DFT results

Compound, Space group, System, Method, Result, observed
Al2AsP, "P-4m2, no. 115", -, AFQMC on cohesion (against r2SCAN), cohesive energy correction ΔE_coh from AFQMC 0.05 eV atom⁻¹, -
CsK2Au7, Cmmm, -, the RPA on the volume (on r2SCAN's orbitals), V_RPA 27.26 Å³ per atom, -
KAuO2, "Pmmm, no. 47", -, r2SCAN, calculated band gap 1.5 eV, -
Ca2PdSi, P21/m, -, r2SCAN, calculated band gap 0.0 eV, -
Ca3LaH8, Pm-3m, -, r2SCAN, net magnetization 0.0 μ_B/atom, -
MgBeSi2As4, "I-4, no. 82", -, "r2SCAN, quasi-harmonic to first order", axial thermal expansivity (1/c)(dc/dT) at room temperature from the r2SCAN meta-GGA 3.9 10⁻⁶/K, -
Re2Be, "I4/mcm, no. 140", -, revTPSS, formation enthalpy -0.3 eV atom⁻¹, -
Ni2PdP(0 1 0) slab, "Cmcm, no. 63", spin-paired calculation, r2SCAN, surface formation energy 1.7 J/m2, -
BaNi2P2, I4/mmm, -, r2SCAN, density ρ 5.73 g/cm^3; energy relative to competing phases -5 meV atom⁻¹; cohesion energy 4.51 eV atom⁻¹; DOS at E_F 0.66 per eV per atom, -
famatinite Cu3SbS4, I-42m, -, r2SCAN, formation enthalpy -0.3 eV atom⁻¹, "formation enthalpy = -248 kJ/mol (powder, 298 K, EMF)"
beta′-MoO3, -, -, r2SCAN+U, shear modulus G 42 GPa; elastic modulus 89 GPa, -
ThFeSi3, "I4mm, no. 107", -, r2SCAN, formation enthalpy -0.5 eV atom⁻¹, -